First-principles data

1. Zr₅Sn₂C₃ (R3̄m), in the Zr₅Zn₂C₃ lattice: r²SCAN+SOC density of states within about 0.2 eV of the Fermi level 0.264 states/eV per atom
2. CoPt3Cu4 (C2/m): HSE06 net magnetic moment 0.31 μB per atom
3. Ti6NbAl5 (Cmmm), +1.6% biaxial strain in the (010) plane: PET-OMAD-S (machine-learned potential) volume 16.3 Å³ per atom
4. W₂IrRh₃Al₂ (Cmcm): OFR2 (remark: doubtful: it includes the strain energy of another functional's geometry) energy relative to the I4mm order -0.719 meV/atom
5. SrO₂ (Pnma), +1.5% (010) biaxial strain, out-of-plane dimension fixed: LDA theoretical smallest direct gap 2.692 eV
6. C₁₁H₇AuIN (P1̄), at a pressure of 4 GPa: rVV10 (remark: doubtful: the cell isn't fully relaxed) theoretical smallest direct gap 2.041 eV
7. MnFe₃ (P6̄m2): PBEsol volume 9.9 Å³ per atom
8. CoCu₁₁ (C2/m), (010)-plane biaxial strain: +4.5%: r2SCAN lattice constant a 8.774 Å, lattice constant b 7.384 Å, lattice constant c 4.574 Å, density 8.634 g/cm³, mean distance to the nearest neighbour 2.460 Å, shortest distance from Co to its first shell of neighbours 2.463 Å
9. Ti₂GaC (R3m): PBEsol volume 13.4 Å³ per atom
10. In₃SiCP₂N (Pm): r2SCAN formation energy 0.03 eV per atom
11. Cs₂InSbI₆ (Fm3̄m): LC-ωPBE (remark: doubtful: the run may have ended in a false, metastable or unconverged electronic or spin state) theoretical band gap 5.53 eV
12. CaIrO₃ (P6₃22), (0001)-plane biaxial strain: +1%: r²SCAN+SOC density of states within about 0.2 eV of the Fermi level 0.347 states/eV per atom, energy relative to the unstrained cell 1.507 meV/atom, mean in-plane stress, positive in tension 1.757 GPa
13. HfCoSi (Pnma), strained +5.4% in shear between [001] and [100]: PBEsol theoretical band gap 0.00 eV
14. Mg6TiO8 (Fm-3m): DD-RSH-CAM onset of strong absorption (10 per μm) 7.970 eV, reflectance at 589 nm 6.202 %, refractive index at 589 nm 1.663, extinction coefficient at 589 nm 0.000, refractive index at 193 nm 1.832, extinction coefficient at 193 nm 0.000
15. La₆Co₂Pd (P3̄1c): PBEsol longitudinal speed of sound in a polycrystal 2.388 km/s, transverse speed of sound in a polycrystal 1.261 km/s, elastic Debye temperature 135.1 K
16. ordered Si₀.₅Ge₀.₅O₂ (Cmmm): rigid-ion Morse (force field) volume 8.9 Å³ per atom
17. Mn₄P₃ (C2/m), at a pressure of 12 GPa: r2SCAN net magnetic moment 1.26 μB per atom
18. ScNbN₂ (P3m1): r2SCAN formation energy -1.67 eV per atom
19. ordered Zr₀.₅Hf₀.₅S₁.₇₅Se₀.₂₅ (Cm): HSE06 theoretical smallest direct gap 1.134 eV
20. In4Al2NAs5 (P3m1), -3% biaxial strain in the (0001) plane, other dimensions held: PBEsol theoretical band gap 0.00 eV
21. Li₅HCl₄ (I4/mmm), [110] axis strained uniaxially by +1%: SevenNet-0+D3(BJ) (machine-learned potential) volume 14.9 Å³ per atom
22. La₃TiAl₂O₉ (P3̄m1), at a pressure of 6 GPa: PBEsol net magnetic moment 0.06 μB per atom
23. Zr₃Ir₂RhIn₃ (P6̄2m): PET-MAD-S 1.6 (machine-learned potential) volume 18.8 Å³ per atom
24. Hf₂TiAl₃C₂ (P3m1): PBEsol formation energy -0.08 eV per atom
25. Y₂BiO₂ (I4/mmm), at a pressure of 7.5 GPa: r2SCAN lattice constant a 3.782 Å, lattice constant c 12.98 Å, density 7.493 g/cm³, mean distance to the nearest neighbour 2.438 Å, shortest distance from O to its first shell of neighbours 2.192 Å, longest distance from O to its first shell of neighbours 2.192 Å [experimental value: Y2BiO2 (I4/mmm) at ambient pressure: a = 3.873, c = 13.247 Å (powder)]
26. rock-salt InAs (Fm-3m), at 1 GPa: MS1 volume 22.6 Å³ per atom [experimental value: InAs (F-43m) at ambient pressure: volume = 27.79 Å³/atom (diffraction)]
27. Co2PtAl3 (P4/mmm): r2SCAN density of states within about 0.2 eV of the Fermi level 0.291 states/eV per atom, shear modulus (Hill average) 108.2 GPa, Young's modulus (Hill average) 275.5 GPa, elastic constant C11 381.3 GPa, elastic constant C12 78.99 GPa, elastic constant C13 158.4 GPa
28. InAlO₃ (R3c), (101̄0)-plane biaxial strain: -2%: GW (G₀W₀@HSE06) theoretical smallest direct gap 4.868 eV
29. SnGe₄Si₇ (Cm), (010)-plane biaxial strain: -1%: GFN1-xTB (tight binding) volume 23.2 Å³ per atom
30. ordered Ge₀.₇₅Sn₀.₂₅ (Fm3̄m): HSE06 theoretical band gap 0.00 eV
31. ordered Mg₀.₈Zn₀.₂S (R3m), [112̄0] axis strained uniaxially by +0.75%: HSE06 mean transverse strain -0.248 %
32. NaTlBr₂Cl₂ (Cm): PET-OMat-S+D3(BJ) (machine-learned potential) formation energy -1.23 eV per atom